- hexagonal WMoSe4 (P-6m2, no. 187), -2.4% (0001) biaxial strain: LDA volume 18.7 A^3/atom
- HfNbSi2O8 (P2): GGA-PBE volume 11.1 A^3/atom
- orthorhombic WMoN2 (Imm2, no. 44), -1% uniaxial strain parallel to [010]: MACE-MPA-0 (machine-learned potential) volume 9.9 A^3/atom
- SiO2 (P213): SCAN volume 14.8 A^3/atom [measured: volume 15.29 Å³/atom (diffraction)]